{"compound": "CaV2O4", "space_group": "C2221", "system": "(001) surface, ending in O over V, from the bulk band edges", "method": "r²SCAN+U", "E_vac − E_VBM [eV]": 4.48}
{"compound": "CdS", "space_group": "R3m", "system": "(01-12) surface, ending in half a plane of Cd over S and S, from the bulk band edges", "observed": "CdS (P63mc): ionisation energy 7.26 eV (photoemission)", "method": "r²SCAN+rVV10", "E_vac − E_VBM [eV]": 6.40}
{"compound": "CaMgOS (010)", "space_group": "Pca21", "system": "terminated by CaS over MgO, from the bulk band edges", "method": "DFT (r2SCAN)", "E_vac − E_VBM [eV]": 5.37}
{"compound": "chromium cobalt silicide (CrCoSi)", "space_group": "Pnma", "system": "(101) surface plane, terminated by CrSi over Cr, from the bulk band edges", "method": "DFT (r2SCAN)", "E_vac − E_VBM [eV]": 4.42}
{"compound": "manganese hafnium tungsten oxide (Mn2HfWO8)", "space_group": "Cmmm", "system": "(010) surface plane, terminated by 2 O over Mn2HfWO4, from the bulk band edges", "method": "r²SCAN+U", "E_vac − E_VBM [eV]": 6.95}
{"compound": "strontium cadmium arsenide (SrCd2As2)", "space_group": "P-3m1", "system": "(10-12) surface plane, terminated by half a layer of Sr over Cd, from the bulk band edges", "method": "r²SCAN+rVV10", "E_vac − E_VBM [eV]": 3.47}
{"compound": "Ag2P2O7 (001)", "space_group": "C2/m", "system": "terminated by half a layer of Ag over 2 O, from the bulk band edges", "method": "DFT (r2SCAN)", "E_vac − E_VBM [eV]": 7.20}
{"compound": "alpha-SrSiO3 (10-1)", "space_group": "C2/c", "system": "terminated by O over Sr, from the bulk band edges", "method": "hybrid DFT (HSE06)", "E_vac − E_VBM [eV]": 8.00}